rock salt EuS
functional: optB88-vdW
magnetization M: 3.48 μ_B/atom
experimental value: saturation moment per atom 3.45 μB

geversite (PtSb$_2$)
functional: r²SCAN
ΔH$_f$: -0.53 eV atom⁻¹
experimental value: formation enthalpy -159.6 kJ/mol (powder, high-temperature direct synthesis calorimetry)

Cs$_2$HgSn$_3$Se$_8$ (space group P2$_1$2$_1$2$_1$)
functional: BEEF-vdW
calculated E$_g$^dir: 1.19 eV
experimental value: band gap 1.96 eV (orthorhombic)

rock salt YSb
functional: PBE0
single-crystal elastic constant C33: 154 GPa
single-crystal elastic constant C44: 29.7 GPa
single-crystal elastic constant C66: 29.7 GPa

hexagonal GaN
functional: r2SCAN+D3
remark: the highest polar mode's
ω$_{TO}$(Γ): 561 1/cm
experimental value: zone-centre TO phonon 560 cm⁻¹ (E1)

MgAgAs-type HfNiSn
functional: rVV10
single-crystal elastic constant C33: 230 GPa
single-crystal elastic constant C44: 70.7 GPa
single-crystal elastic constant C66: 70.7 GPa

NaYbP2S6 (space group P-1)
functional: r2SCAN+rVV10
magnetization M: 0.10 μ_B/atom

TbPO$_4$ (space group I4$_1$/amd)
functional: revPBE
remark: without LO-TO splitting
ω$_{max}$(Γ): 993 1/cm
experimental value: highest zone-centre phonon 1049 cm⁻¹ (zircon, single crystal, 298 K, highest Raman-active mode, B1g internal; 11 of 12 expected Raman modes observed, polarized Raman)